First-principles data

GGA-PBEsol predicts that the TiNbO4(100) surface [I-4m2] (5.9-Å-thick slab) has a density of states within about 0.2 eV of the Fermi level of 0.397 states/eV per atom and a largest spin moment on one atom of 0.001 μB.

r²SCAN gives a (001) slab of galena (PbS) (15.0-Å-thick slab) an ionization potential of 4.42 eV. Experimentally, PbS (Fm-3m) has an ionisation energy of 5 eV (photoemission threshold).

revTPSS gives Ti substituting for Nb in NbP [I41md] (1 in 18) (remark: doubtful: it includes the strain energy of another functional's geometry) a substitution energy of -0.12 eV.

r²SCAN predicts that the ordered Si0.5Sn0.5(10-10) surface [P6_3mc] (H-terminated 3.7 Å slab) has a calculated band gap of 1.70 eV.

GGA-PBEsol gives ZrVTe3S5 [P1] a formation energy of -0.59 eV per atom.

GGA-PBEsol gives the Pb2ZrTiO6(010) surface [Amm2] (16.0-Å-thick slab) a mean distance to the nearest neighbour of 2.033 Å, a distance between the film's outermost nuclei of 15.67 Å and a shortest distance between two atoms of 1.770 Å.

GGA-PBE predicts that the Pb2MgSeTe2(110) surface [I4mm] (12.6-Å-thick slab) has an ionization potential of 4.49 eV.

LDA predicts that mackinawite (FeS) [P4/nmm] has a density of states within about 0.2 eV of the Fermi level of 0.549 states/eV per atom and a mean Fermi velocity of 3.083 10⁵ m/s.

PET-OMat-S (machine-learned potential) predicts that the GaP(0001) surface [R-3m] (12.6-Å-thick slab) has a surface energy of 1.12 J/m². Experiment gives GaP (zinc-blende, F-43m) a surface energy of 1.9 J/m² ((110) face).

LDA gives Sb2Ga2Se4TeS [Pm] a density of states within about 0.4 eV of the Fermi level of 0.251 states/eV per atom.

PET-OMAD-S (machine-learned potential) gives VGe2Sb [R3m] a volume of 19.1 Å³ per atom.

GGA-PBE gives a neutral Al-on-In antisite defect (Al_In) in CdAlInTe4 [I-4] (35-atom simulation cell, with respect to the elemental phases) a formation energy of -0.25 eV.

PBE+rVV10L predicts that the Nb3Mo4(001) surface [C2/m] (7.1-Å-thick slab) has a density of states within about 0.2 eV of the Fermi level of 1.050 states/eV per atom.

GGA-PBEsol gives a (11-20) film of AsP (approximately 9 Å thick, with Ge on the outermost As sites) a work function of 4.81 eV.

r²SCAN gives a neutral vacancy on the Al sublattice (V_Al) (site 1 of 3) in Al6P5N [P31m] (calculated in a cell of 36 atoms) a largest shift of a host atom of 0.367 Å.

LDA gives a neutral Se-on-Te antisite defect (Se_Te) in Mo2S2SeTe [P3m1] (24-atom simulation cell, with respect to the elemental phases) (remark: doubtful: it includes the strain energy of another functional's geometry) a formation energy of -1.03 eV.

PBE+D3(BJ) gives ordered Ta0.5Nb0.5S2 [Cm] a density of states within about 0.2 eV of the Fermi level of 0.751 states/eV per atom.

PW91 predicts that a neutral C-on-Si antisite defect (C_Si) in HfSiC2 [R3m] (calculated in a cell of 28 atoms) has a calculated widest gap near the Fermi level of 0.993 eV and a calculated gap between filled and empty levels of 0.993 eV.

GGA-PBEsol predicts that Hf3NbN4 [Pm-3m] has a lattice constant a of 4.464 Å.

GGA-PBE gives the Pd(001) surface (9.7-Å-thick slab) a density of states within about 0.2 eV of the Fermi level of 2.063 states/eV per atom.

LDA predicts that a neutral vacancy on the O sublattice (V_O) in SnO2 [P3_221] (calculated in a cell of 27 atoms) has a calculated widest gap near the Fermi level of 2.253 eV and a calculated gap between filled and empty levels of 2.253 eV. As measured, undoped SnO2 (phase not stated) has a band gap of 3.6 eV (macroscopic bulk).

PW91 gives the Li2LuBiS4(010) surface [C2/m] (9.6-Å-thick slab) an ionization potential of 4.81 eV.

PW91 predicts that the ordered Zr0.2Ti0.8N(001) surface [I4/m] (8.6-Å-thick slab) has a density of states within about 0.2 eV of the Fermi level of 0.458 states/eV per atom.

LDA predicts that Sn2Si7Ge [Cm] (remark: doubtful: it includes the strain energy of another functional's geometry) has a formation energy of 0.09 eV per atom.

r2SCAN+D3(BJ)-ATM predicts that KO3Br [R3m] has a mean electron effective mass of 0.65 electron masses.

PBEsol+D3 gives the (11-20) surface of wurtzite CdTe [P63mc] (6.9 Å film) a calculated smallest direct gap of 2.094 eV. As measured, CdTe (P63mc) has a band gap of 1.47 eV (film, UV-Vis absorption).

GGA-PBEsol predicts that the (110) surface of YScN2 [P4/mmm] (4.7 Å film) has an electron affinity of 2.57 eV.

PBEsol+D3(BJ) gives the ZnSe(110) surface (8.0-Å-thick slab) an electron affinity of 3.73 eV. Experiment gives it an electron affinity of 4.12 eV ((110) face, photoemission ionisation energy minus band gap).

PET-MAD-S 1.6 (machine-learned potential) gives the (010) surface of TiTaAgAl3 [Amm2] (6.0 Å film) a surface energy of 1.98 J/m².

GGA-PBEsol gives ordered Zn0.75Cd0.25Se [P-43m] a volume of 23.7 Å³ per atom.

GGA-PBEsol predicts that the Lu2AlGaB8(010) surface [Amm2] (4.6-Å-thick slab) has a density of states within about 0.2 eV of the Fermi level of 0.383 states/eV per atom.

GGA-PBE gives a Sb-for-Mg substitution (Sb_Mg) (site 2 of 2) in MgZn2O3 [P3m1] (1 of 6 replaced) (remark: doubtful) a substitution energy of 5.68 eV.